First-principles data

When tetragonal Li₂LuAlO₄ [I-42m, tetragonal] is calculated with LDA, the calculated electronic band gap is 4.86 eV.
We ran revPBE0 on rhombohedral Sb₂ScAlO₆ [R3m, rhombohedral] and found that its calculated electronic band gap is 5.19 eV.
When rhombohedral InBiTe₂ [R-3m, rhombohedral] is calculated with HSE06, the calculated electronic band gap is 0.00 eV.
We ran HSE06 on tetragonal BaSrSn₂N₄ [I-4, tetragonal] (-1% [110] uniaxial strain) and found that its calculated electronic band gap is 2.29 eV.
We ran HSE06 on orthorhombic Mo₃WN₂ [Pmm2, orthorhombic] ([001] axis strained by +2%, remaining dimensions unchanged) and found that its calculated electronic band gap is 0.00 eV.
We ran DSH on Cs3TeF [Pm-3m] and found that its calculated electronic band gap is 3.84 eV.
When FeSi-type ruthenium monosilicide (biaxial ε∥ = +0.75%, (001) plane) is calculated with HSE06, the calculated electronic band gap is 0.70 eV. In experiments on unstrained RuSi (P213), the band gap is 0.26 eV (electrical transport).
When rhombohedral HgBe₃S₃Se [R3m, rhombohedral] (-2% [11-20] uniaxial strain) is calculated with HSE06, the calculated electronic band gap is 2.09 eV.
When monoclinic Mg₂ZnS₃ [Cc, monoclinic] is calculated with LDA, the calculated electronic band gap is 2.57 eV.
We ran M06-HF on Ag2HgSiSeTe3 [Cm] and found that its calculated electronic band gap is 5.35 eV.
When zincblende cadmium(II) sulfide [F-43m, cubic] ((111) biaxial strain, ε∥ = +3%, ε⊥ = 0) is calculated with TASK, the calculated electronic band gap is 2.35 eV. In the lab, unstrained CdS (sphalerite, F-43m) shows a band gap of 2.42 eV (298 K).
When rhombohedral Pb₃Sn₂S₂Se₃ [R3m, rhombohedral] (biaxial ε∥ = -1.5%, (11-20) plane) is calculated with HISS+SOC, the calculated electronic band gap is 0.00 eV.
We ran r2SCAN on orthorhombic ScGa₂N₃ [Immm, orthorhombic] (with the lattice vectors of ScIn₂N₃) and found that its calculated electronic band gap is 0.65 eV.
When cubic Ba₂AlTaO₆ (barium aluminum tantalate) [Fm-3m, cubic] is calculated with evGW@r2SCAN, the calculated electronic band gap is 6.10 eV.
We ran PBEsol on tetragonal CdAs₂ (cadmium diarsenide) [I4₁22, tetragonal] (biaxial ε∥ = -3%, (001) plane) and found that its calculated electronic band gap is 0.00 eV. In experiments on unstrained CdAs2 (I4122), the band gap is 1.0 eV (approximate value, crystalline).
We ran AM05 on monoclinic InAl₃As₃N [Pm, monoclinic] and found that its calculated electronic band gap is 0.00 eV.